Simulation summary

Within optB88-vdW, monoclinic In$_2$GaAl$_2$As$_5$(1 0 0) surface (C2) (film 13.9 angstroms in thickness) is found to have a valence band maximum below the vacuum level of 4.67 eV.

Within r2SCAN, a neutral vacant Cu site in rhombohedral MgSc$_4$PtCu$_2$ (R$\bar{3}$m) (32-atom host supercell, chemical potentials taken from the elemental phases) is found to have a formation energy of 1.29 eV.

rhombohedral CaNbO$_3$ (R3c) was studied in HISS, where its DOS near E$_F$ (about ±0.2 eV) equals 0.280 states/eV per atom.

cubic Ba$_2$ZrTiO$_6$ (Fm$\bar{3}$m) was studied in AM05, where its theoretical E$_{gap}$ equals 2.37 eV. In experiments on Ba2ZrTiO6 (alloy, Pm-3m), the band gap is 3.3 eV (diffuse reflectance).

The (10-11) surface of hcp Ru (P63/mmc) (8.2 Å film) was studied in HSEsol, where its theoretical E$_{gap}$ equals 0.00 eV. In the lab, bulk Ru (P63/mmc) shows a band gap of 0 eV (a metal, no gap).

tetragonal Fe$_8$Pt(1 0 0) surface (I4/mmm) (film 4.3 angstroms in thickness) was studied in HISS (remark: doubtful: it includes the strain energy of another functional's geometry), where its surface energy γ equals 1.65 J/m^2.

tetragonal Sc$_2$NiPtCu$_2$Sn$_2$ (P$\bar{4}$m2) was studied in mBEEF, where its DOS near E$_F$ (about ±0.4 eV) equals 0.355 states/eV per atom.

Within DD-r2SCANH, a Cr-for-Cu substitution (site 1 of 2) in enargite-type copper thiophosphate (Cr doping level: 8.33%) is found to have a theoretical largest energy gap near the Fermi level of 1.751 eV, a theoretical highest occupied to lowest unoccupied eigenvalue gap of 1.751 eV, a total spin magnetic moment of the cell of 5 Bohr magnetons and a maximum local spin moment of 3.981 Bohr magnetons.

In substituting for Nb in Ba2LaNbO6 (C2/m) (1 in 4) was studied in r2SCAN+rVV10, where its total spin magnetic moment of the cell equals 2 Bohr magnetons and its maximum local spin moment equals 0.239 Bohr magnetons.

orthorhombic Au$_4$InSn$_2$(0 1 0) surface (Pbam) (film 5.2 angstroms in thickness) was studied in LDA (remark: doubtful: it includes the strain energy of another functional's geometry), where its surface energy γ equals 0.95 J/m^2.

KTaO3 (Pm-3m) was studied in HSE06, where its theoretical largest energy gap near the Fermi level equals 3.531 eV and its theoretical highest occupied to lowest unoccupied eigenvalue gap equals 3.531 eV. Experimentally, it has a band gap of 3.5 eV (perovskite).

Within r2SCAN, a Pt-for-Pd substitution (site 2 of 5) in tetragonal Pd$_{12}$AuBi$_3$ (P4/mmm) (1 out of 24) is found to have a DOS near E$_F$ (about ±0.4 eV) of 0.476 states/eV per atom.

Within HSE06, a Sb-for-P substitution in tetragonal BSi$_2$P (I$\bar{4}$2d) (1 out of 16) is found to have a theoretical largest energy gap near the Fermi level of 0.854 eV and a theoretical highest occupied to lowest unoccupied eigenvalue gap of 0.854 eV.

Within HSE06, tetragonal Sc$_5$Al$_3$(1 1 0) surface (P4/mmm) (film 11.0 angstroms in thickness) (remark: doubtful: it includes the strain energy of another functional's geometry) is found to have a surface energy γ of 1.30 J/m^2.

Within r2SCAN, a Ge-for-Te substitution in B8 magnesium telluride (Ge doping level: 6.25%) is found to have a total spin magnetic moment of the cell of 2 Bohr magnetons.

orthorhombic Y$_2$ScInN$_4$(1 1 0) surface (Pmm2) (film 8.4 angstroms in thickness) was studied in HSE06, where its theoretical minimum direct energy gap equals 1.087 eV.

tetragonal MnNi$_3$(1 0 0) surface (I4/mmm) (film 5.2 angstroms in thickness) was studied in BEEF-vdW (remark: not the ground state), where its DOS near E$_F$ (about ±0.2 eV) equals 1.261 states/eV per atom, its spin polarization near the Fermi level equals -40.08 % and its maximum local spin moment equals 3.769 Bohr magnetons.

A Zn-for-In substitution in triclinic H$_2$InAsO$_5$ (P$\bar{1}$) (1 out of 4) was studied in LDA, where its total spin magnetic moment of the cell equals 1 Bohr magnetons and its maximum local spin moment equals 0.474 Bohr magnetons.

Within PBEsol, hexagonal MgZnGa (P$\bar{6}$m2) (remark: without LO-TO splitting) is found to have an ω$_{max}$(Γ) of 211 cm^-1.

Within MS-B86bl, monoclinic BiSb$_{11}$Te$_{12}$ (Pm) (two solute atoms near each other) (remark: doubtful: it includes the strain energy of another functional's geometry) is found to have a pair interaction energy E$_{int}$ (negative values indicate attraction) of 0.003 eV.

Within PBEsol, zircon-type LuCrO$_4$(1 1 0) surface (film 4.9 angstroms in thickness) is found to have an electron work function of 5.06 eV.

A neutral vacant Ta site (next to 7 Al, 5 Ni and 2 Ta) in monoclinic Ta$_2$NbNi$_3$Al$_6$ (Cm) (36 atoms per supercell) was studied in r2SCAN+SOC, where its DOS near E$_F$ (about ±0.4 eV) equals 0.598 states/eV per atom.

A Sn-for-Al substitution in hexagonal GaAl$_2$C (P6$_3$/mmc) (1 out of 36) was studied in PBEsol, where its DOS near E$_F$ (about ±0.4 eV) equals 0.229 states/eV per atom.

Within PBEsol, triclinic Fe$_2$Co$_3$NiPd$_2$ (P$\bar{1}$) is found to have a lattice parameter a of 2.575 Å, a b lattice parameter of 4.422 Å, a lattice parameter c of 8.428 Å, a density of 9.828 g/cm³, a mean nearest-neighbour distance of 2.515 Å and an average distance between Ni and its 12 nearest neighbours of 2.554 Å.